Calculated properties

Task: estimate the LDA result for Co2AuZn [C2/m].
Answer: lattice parameter a 8.576 Å, length of lattice vector b 2.662 Å, cell parameter along the c axis 4.443 Å, density 12.69 g/cm3, mean nearest-neighbour distance 2.503 Å and ∠(a, c) of the conventional cell 101.2 deg

Task: estimate the PBE+D3(BJ) result for a two-dimensional crystal of BiSbSeTe2 (bilayer, parallel stacking, Te over Sb).
Answer: lattice parameter a 4.217 Å, mean nearest-neighbour distance 3.011 Å, out-of-plane distance between the outermost atoms 17.37 Å and spacing d between monolayer centers in the bilayer 10.19 Å

Task: estimate the rev-vdW-DF2 result for a two-dimensional crystal of MoSeTe.
Answer: lattice parameter a 3.417 Å, mean nearest-neighbour distance 2.605 Å and out-of-plane distance between the outermost atoms 3.483 Å

Q: What does PBE+D3(BJ) give for a sheet of CaCl2 (two layers, parallel, Cl over Ca)?
A: The lattice parameter a is 4.087 Å, the mean nearest-neighbour distance is 2.743 Å, the out-of-plane distance between the outermost atoms is 8.474 Å and the spacing d between monolayer centers in the bilayer is 5.665 Å.

Task: estimate the PBEsol result for La2CF [R-3m].
Answer: lattice parameter a 3.764 Å, cell parameter along the c axis 18.55 Å, density 6.762 g/cm3, mean nearest-neighbour distance 2.634 Å and mean separation ⟨d⟩ between lanthanum and its 6 closest neighbors 2.668 Å

Task: estimate the rev-vdW-DF2 result for a two-dimensional crystal of Te2W.
Answer: lattice parameter a 3.533 Å, mean nearest-neighbour distance 2.734 Å and out-of-plane distance between the outermost atoms 3.641 Å

Q: What does PBE give for Ba4Se3Te [Pm-3m, no. 221]?
A: The lattice parameter a is 6.785 Å, the density is 4.858 g/cm3, the mean nearest-neighbour distance is 3.392 Å and the mean separation ⟨d⟩ between barium and its 6 closest neighbors is 3.392 Å.

Q: What does PBE+D3(BJ) give for a sheet of Sb2Se2Te (two layers, turned 180°, Se over Sb)?
A: The lattice parameter a is 4.086 Å, the mean nearest-neighbour distance is 2.906 Å, the out-of-plane distance between the outermost atoms is 16.71 Å and the spacing d between monolayer centers in the bilayer is 9.737 Å.

Q: What does rVV10 give for a two-dimensional crystal of NbS2 (bilayer, parallel stacking, S over Nb)?
A: The lattice parameter a is 3.412 Å, the mean nearest-neighbour distance is 2.504 Å, the out-of-plane distance between the outermost atoms is 9.183 Å and the spacing d between monolayer centers in the bilayer is 6.087 Å.

Q: What does PBEsol give for MnNiPdPt [Pmmm, no. 47]?
A: The lattice parameter a is 3.658 Å, the length of lattice vector b is 3.790 Å, the cell parameter along the c axis is 3.817 Å, the density is 13.03 g/cm3, the mean nearest-neighbour distance is 2.633 Å and the mean separation ⟨d⟩ between manganese and its 12 closest neighbors is 2.655 Å.

Task: estimate the PBE+D3(BJ) result for a two-dimensional crystal of Bi2S3.
Answer: lattice parameter a 3.995 Å, mean nearest-neighbour distance 2.776 Å and out-of-plane distance between the outermost atoms 6.645 Å

Task: estimate the PBE+D3(BJ) result for a two-dimensional crystal of BiS3Sb (bilayer, one layer rotated by 180°, S directly above Bi).
Answer: lattice parameter a 3.937 Å, mean nearest-neighbour distance 2.734 Å, out-of-plane distance between the outermost atoms 15.79 Å and spacing d between monolayer centers in the bilayer 9.225 Å

When Ba2BrCuO2 (R-3m) is measured, a = 4.281, c = 29.417 Å (diffraction).
Task: estimate the LDA result for Ba2BrCuO2 [R-3m, no. 166].
Answer: lattice parameter a 4.236 Å, cell parameter along the c axis 28.52 Å, density 5.060 g/cm3, mean nearest-neighbour distance 2.290 Å and mean separation ⟨d⟩ between barium and its 3 closest neighbors 2.537 Å

Task: estimate the PBE+D3(BJ) result for a two-dimensional crystal of InTe (two monolayers in the same orientation, tellurium above tellurium).
Answer: lattice parameter a 4.291 Å, mean nearest-neighbour distance 2.815 Å, out-of-plane distance between the outermost atoms 15.23 Å and spacing d between monolayer centers in the bilayer 9.631 Å

Q: What does r2SCAN+rVV10 give for a two-dimensional crystal of BP (two stacked monolayers, same orientation, boron over hollow sites)?
A: The lattice parameter a is 3.199 Å, the mean nearest-neighbour distance is 1.847 Å, the out-of-plane distance between the outermost atoms is 3.752 Å and the spacing d between monolayer centers in the bilayer is 3.746 Å.

Q: What does rev-vdW-DF2 give for a two-dimensional crystal of GeS4Sb2 (two monolayers in the same orientation, sulfur above sulfur)?
A: The lattice parameter a is 3.844 Å, the mean nearest-neighbour distance is 2.656 Å, the out-of-plane distance between the outermost atoms is 23.60 Å and the spacing d between monolayer centers in the bilayer is 13.56 Å.

Q: What does rev-vdW-DF2 give for ReS2Te2Ti [P3m1, no. 156]?
A: The lattice parameter a is 3.463 Å, the cell parameter along the c axis is 12.73 Å, the density is 6.952 g/cm3, the mean nearest-neighbour distance is 2.528 Å and the mean separation ⟨d⟩ between tellurium and its 3 closest neighbors is 2.752 Å.

Experiment gives InN (P63mc) a = 3.548 Å (wurtzite, 298 K) and a density of 6.88 g/cm³ (wurtzite, 300 K).
Task: estimate the PBEsol result for wurtzite InN.
Answer: lattice parameter a 3.532 Å, cell parameter along the c axis 5.707 Å, density 6.941 g/cm3, mean nearest-neighbour distance 2.153 Å and mean separation ⟨d⟩ between indium and its 4 closest neighbors 2.155 Å

Task: estimate the PBE+D3(BJ) result for a two-dimensional crystal of SbScSe2Te (bilayer, parallel stacking, Te over Se).
Answer: lattice parameter a 3.979 Å, mean nearest-neighbour distance 2.799 Å, out-of-plane distance between the outermost atoms 17.17 Å and spacing d between monolayer centers in the bilayer 10.39 Å

Experiment gives BaO3Ti (Pm-3m) a = 4.009 Å (cubic perovskite, above 125 C) and a density of 6.02 g/cm³ (cubic).
Q: What does r2SCAN give for cubic perovskite BaO3Ti?
A: The lattice parameter a is 3.998 Å, the density is 6.061 g/cm3, the mean nearest-neighbour distance is 2.164 Å and the mean separation ⟨d⟩ between barium and its 12 closest neighbors is 2.827 Å.

Q: What does r2SCAN+D3(BJ) give for a two-dimensional crystal of I2Pb (bilayer, 180° twist, I above subsurface I)?
A: The lattice parameter a is 4.583 Å, the mean nearest-neighbour distance is 3.244 Å, the out-of-plane distance between the outermost atoms is 10.87 Å and the spacing d between monolayer centers in the bilayer is 7.109 Å.

Q: What does PBE give for Ge3Sn [Pmn21, no. 31]?
A: The lattice parameter a is 4.213 Å, the length of lattice vector b is 6.959 Å, the cell parameter along the c axis is 7.312 Å, the density is 5.215 g/cm3, the mean nearest-neighbour distance is 2.535 Å and the mean separation ⟨d⟩ between germanium and its 4 closest neighbors is 2.567 Å.

Task: estimate the PBE result for GeSiTi [F222, no. 22].
Answer: lattice parameter a 4.935 Å, length of lattice vector b 8.471 Å, cell parameter along the c axis 8.700 Å, density 5.428 g/cm3, mean nearest-neighbour distance 2.596 Å and mean separation ⟨d⟩ between titanium and its 10 closest neighbors 2.742 Å

Task: estimate the PBE result for BaO6SrZr2 [P4/mmm, no. 123].
Answer: lattice parameter a 5.949 Å, cell parameter along the c axis 4.204 Å, density 5.619 g/cm3, mean nearest-neighbour distance 2.275 Å and mean separation ⟨d⟩ between zirconium and its 6 closest neighbors 2.103 Å